DFT results

- ThSi [I41/amd], (110) surface: r2SCAN+rVV10 surface energy γ 1.35 J m-2
- CdZn₃O₄(0 1 0) [Cm, #8]: r2SCAN+rVV10 (remark: from the mean of two faces 0.6 eV apart) semilocal ionization energy 6.02 eV, electron affinity (semilocal DFT) 5.32 eV
- CuZn₂AlTe₄ [I4̄2m, #121]: DFT-r2SCAN electronic dielectric permittivity εel (r2SCAN meta-GGA) 8.23
- Mg₈PtMo₁₅O₅₆ [P1, #1]: DFT-HSE06 average volume per atom 16.5 Å³ per atom
- AgHgAl(101̄2) [P3̄m1, #164]: DFT-r2SCAN surface energy γ 0.43 J m-2
- MgRuRhIrGeSi(0 0 1) [Pnma, #62]: DFT-r2SCAN surface energy γ 0.92 J m-2
- Y₂CICl [P321, #150]: r2SCAN+rVV10 average volume per atom 24.9 Å³ per atom
- Sc₅Ge₂S₃ [Cmmm, #65]: DFT-r2SCAN theoretical energy band gap 0.00 eV
- MgBe3Te4 [I-42m]: an optimally tuned hybrid with spin-orbit coupling theoretical energy band gap 2.95 eV
- iron diselenide (FeSe₂) [Pbca, #61]: DFT-HSE06 theoretical energy band gap 2.09 eV; vs experiment: FeSe2 (Pnnm): band gap = 0.9 eV
- Hg₂Cd₃SeS₄ [I4̄m2, #119]: an optimally tuned hybrid (PBE-based, with a spin-orbit correction) theoretical optimally tuned hybrid-functional separation between the lowest direct gap and the fundamental gap 0.00 eV
- Y₄Cu₂O₉ [P4̄2₁c, #114]: r2SCAN+U E_form -2.84 eV per atom
- Bi₃Te₄ [R3̄m, #166]: r2SCAN+rVV10 average volume per atom 34.5 Å³ per atom
- K₂CuVSe₄ [Fddd, #70]: r2SCAN+rVV10 average volume per atom 26.7 Å³ per atom; vs experiment: volume = 27.39 Å³/atom (293 K, diffraction)
- CaP₂O₆N₂H₆(1 0 1) [P2₁/c, #14]: r2SCAN+rVV10 surface energy γ 0.79 J m-2
- alpha-BiB3O6 [C2]: DFT-r2SCAN average volume per atom 11.3 Å³ per atom; vs experiment: volume = 11.13 Å³/atom (diffraction)
- CrICl [Pmmn, #59]: r2SCAN+rVV10 E_form -0.97 eV per atom
- Ni₂Pt(1 0 1) [Immm, #71], slab: large: DFT-r2SCAN DFT-r2SCAN adsorption energy of atomic oxygen 0.66 eV
- SrPbTe₂ [I4₁/amd, #141], gap: HSE06, wavelength: 589, thickness: 500: r2SCAN+rVV10 with independent particles and HSE06's gap, at long wavelengths zero-frequency IPA refractive index n(0) 3.29, independent-particle birefringence Δn in the long-wavelength limit 0.386
- Sn₃Ta₂NbSe₆ [P6₃, #173]: r2SCAN+rVV10 magnetic moment 0.00 Bohr magnetons per atom
- Ba₄TiBi₄ [P4₂/nmc, #137]: DFT-HSE06 theoretical Eg^dir 1.01 eV, theoretical band-gap energy (incl. SOC) 0.55 eV
- MgCdSb₄SiBr₈(2 0 3̄) [Cm, #8]: r2SCAN+rVV10 (remark: may be polar) surface energy γ 0.29 J m-2
- HgIr₂Se₄(1 0 0) [Fd3̄m, #227]: DFT-r2SCAN (remark: may be polar) surface energy γ 0.80 J m-2
- PdCr₂O₆ [P4₂/mnm, #136]: DFT-r2SCAN theoretical density 5.79 g/cc, E_hull (compound itself excluded from the hull) 25 meV per atom, cohesive energy of the solid 4.72 eV per atom, electronic DOS g(EF) 0.04 per eV per atom
- Sc₃HfC₂ [R3̄m, #166]: DFT-r2SCAN theoretical density 5.46 g/cc, E_hull (compound itself excluded from the hull) 46 meV per atom, cohesive energy of the solid 6.22 eV per atom, electronic DOS g(EF) 0.29 per eV per atom
- BaMgSbCl [R3̄m, #166]: DFT-HSE06 (remark: or more) largest eigenvalue of the HSE06 hole effective mass tensor 50 m₀
- Cu₁₆Si₇As₂Se₂₃ [P1, #1]: r2SCANh theoretical energy band gap 0.14 eV
- β-In2Se3 [R-3m]: DFT-HSE06 theoretical Eg^dir 1.01 eV, theoretical band-gap energy (incl. SOC) 0.56 eV; vs experiment: smallest direct gap = 1.16 eV (β, in the basal plane, 300 K, optical absorption), band gap = 1.31 eV (β)
- Be₂Al₅Si₂As₉ [C222₁, #20]: DFT-HSE06 theoretical Eg^dir 1.86 eV, theoretical band-gap energy (incl. SOC) 1.72 eV, theoretical density 3.86 g/cc, E_hull (compound itself excluded from the hull) 28 meV per atom
- BeGa₂GeN₄ [Pmn2₁, #31]: DFT-r2SCAN shear modulus μ 131 GPa, E-modulus 322 GPa
- Ba₄Sb₂O [Pcca, #54]: DFT-r2SCAN bulk modulus B 25 GPa
- Ca10NiCr9O38(O2) [C2]: r2SCAN+U (remark: the magnetic order is undecided) magnetic moment 0.07 Bohr magnetons per atom